Computed values

| Compound | Space group | measured | Method | Calculated band gap [eV] |
|---|---|---|---|---|
| rubidium bismuth neptunium telluride (Rb3BiNp2Te6) | C2/m | - | HSE | 2.30 |
| In4S3 | Pnnm | - | r2SCAN+rVV10 | 0.76 |
| Rb2Ge3P3 | C2/m | - | HSE | 1.94 |
| BN | P6_3/mmc | optical gap 5.96 eV (deep-UV photoluminescence) | HSE | 4.76 |
| hafnium oxide (HfO2) | C2/m | HfO2 (monoclinic, P21/c): band gap 6.0 eV (approximate) | HSE | 6.19 |
| rubidium vanadium oxide (Rb2V4O9) | P4_2/m | - | HSE | 3.80 |
| Cs3TiOF5 | I4mm | - | HSE | 6.16 |
| Cr3B7O13I boracite | - | - | r2SCAN+U | 2.08 |
| cesium thallium palladium chloride (CsTlPdCl4) | Pmmm | - | r2SCAN+rVV10 | 1.65 |
| Pu4PI5 | C2/m | - | HSE | 0.00 |
| TlGdZnS3 | Cmcm | - | HSE | 3.16 |
| C8H16Cl5NbO2 | P-1 | - | HSE | 3.52 |